According to PBEsol, ZrNi2Cd3 (P6/mmm) has a cell volume per atom of 17.3 Å3/atom. At the SevenNet-0 (machine-learned potential) level, Ni2AgCu6Sn3 intermetallic (Imm2, #44) shows a cell volume per atom of 14.5 Å3/atom. According to PET-OMat-S (machine-learned potential), copper germanium selenide (Cu2GeSe3) (Cmc21, #36) (biaxial ε∥ = -1%, (010) plane) has a cell volume per atom of 22.0 Å3/atom. Experimentally, unstrained Cu2GeSe3 (Cc) has a volume of 21.48 Å³/atom (293 K, diffraction). At the optB88-vdW level, B2 GaRu (Pm-3m, #221) shows a cell volume per atom of 14.1 Å3/atom. As measured, it has a volume of 13.64 Å³/atom (diffraction). According to PET-OMat-S (machine-learned potential), NbTl2O3F (I4mm, #107) (ε_[100] = -1.5%, uniaxial) has a cell volume per atom of 17.7 Å3/atom. At the PET-OMat-S (machine-learned potential) level, yttrium manganese tin silicide (YMn2SnSi) (I4mm, #107) (ε_[110] = -1%, uniaxial) shows a cell volume per atom of 18.0 Å3/atom. At the r2SCAN level, Lu6In2O (Fm-3m) (+2% biaxial strain in the (001) plane) shows a cell volume per atom of 23.7 Å3/atom. According to r2SCAN, copper bismuth oxide (CuBiO2) (P21/m, #11) has a cell volume per atom of 16.2 Å3/atom. According to PBEsol, Hf2ZrScNb4 intermetallic (Cmm2, #35) (ordering with Cmm2 symmetry, 0% of pairs unlike) has a cell volume per atom of 19.6 Å3/atom. At the r2SCAN level, SnSiSe (P4/nmm, #129) shows a cell volume per atom of 22.7 Å3/atom. At the PET-OMat-S (machine-learned potential) level, CaPb4Se5 (I4/m) shows a cell volume per atom of 29.4 Å3/atom. At the PBEsol level, tantalum vanadium germanide (TaVGe) (Imma, #74) shows a cell volume per atom of 14.7 Å3/atom. According to r2SCAN, magnesium neodymium nickel phosphide (MgNdNi2P2) (P-3m1, #164) (remark: doubtful: it relaxed to a cell whose proportions differ from the given one's by over 8%) has a cell volume per atom of 16.1 Å3/atom. At the GFN1-xTB (tight binding) level, zinc-blende boron nitride (biaxial ε∥ = +1%, (111) plane) shows a cell volume per atom of 6.0 Å3/atom. In the lab, unstrained BN (F-43m) shows a volume of 5.91 Å³/atom (diffraction). According to PBEsol, Zr6FeIn5 intermetallic (Immm, #71) has a cell volume per atom of 20.4 Å3/atom. According to PBEsol, Pb4Sn3S7 (Imm2) has a cell volume per atom of 24.8 Å3/atom. According to r2SCAN, AlCo2Cu4 intermetallic (P1, #1) has a cell volume per atom of 11.6 Å3/atom. At the PET-MAD-S 1.6 (machine-learned potential) level, Sn9Si2C (P3m1, #156) (ε_[1-100] = -1.6%, uniaxial) shows a cell volume per atom of 29.1 Å3/atom. At the PET-MAD-S 1.6+D3(BJ) (machine-learned potential) level, C8H6Cl2N2 (Pca21) shows a cell volume per atom of 11.2 Å3/atom. In the lab, C8H6Cl2N2 (Pca21) shows a volume of 11.31 Å³/atom (293 K, diffraction). At the r2SCAN level, Cu3AgCd2Si2Te8 (C2) shows a cell volume per atom of 28.8 Å3/atom. According to OFR2, rubidium lead rhodium fluoride (RbPbRhF6) (F-43m, #216) (at p = 2 GPa) has a cell volume per atom of 13.9 Å3/atom. At the MACE-MPA-0 (machine-learned potential) level, barium praseodymium aluminum oxide (BaPrAlO4) (Cmcm, #63) shows a cell volume per atom of 13.7 Å3/atom. According to r2SCAN, IrMn intermetallic (P4/mmm, #123) has a cell volume per atom of 13.7 Å3/atom. Measurements on it find a volume of 13.53 Å³/atom (diffraction). At the OFR2 level, Sc4FeAl3 intermetallic (P4/mmm, #123) (biaxial ε∥ = +1.6%, (001) plane) shows a cell volume per atom of 18.0 Å3/atom. At the r2SCAN+rVV10 level, C4H20B4Cl2N2O6 (P-1) (at 3 GPa) shows a cell volume per atom of 7.9 Å3/atom. At the PBEsol level, PbZnSSe (R-3m) shows a cell volume per atom of 21.6 Å3/atom. At the PBEsol level, Cu5AuSn2 intermetallic (Amm2, #38) (biaxial ε∥ = -2.25%, (001) plane) shows a cell volume per atom of 14.6 Å3/atom. According to r2SCAN, magnesium indium hafnium oxide (MgIn2HfO6) (R-3, #148) (ε_[1-100] = -1%, uniaxial) has a cell volume per atom of 12.3 Å3/atom. According to SevenNet-l3i5 (machine-learned potential), rhodium silver germanide (Rh2AgGe) (Fm-3m, #225) has a cell volume per atom of 15.0 Å3/atom. At the PET-OMat-S (machine-learned potential) level, yttrium tantalum oxide (Y3TaO7) (Cmcm, #63) shows a cell volume per atom of 13.4 Å3/atom. Measurements on Y3TaO7 (C2221) find a volume of 13.17 Å³/atom (diffraction). At the HSE06+D3 level, C8H26Al2N4 (P-1, #2) (at p = 1.5 GPa) shows a cell volume per atom of 7.5 Å3/atom. At the PBEsol level, yttrium gallium selenide (Y2Ga2Se) (R-3m, #166) (biaxial ε∥ = -1.5%, (0001) plane) shows a cell volume per atom of 21.2 Å3/atom.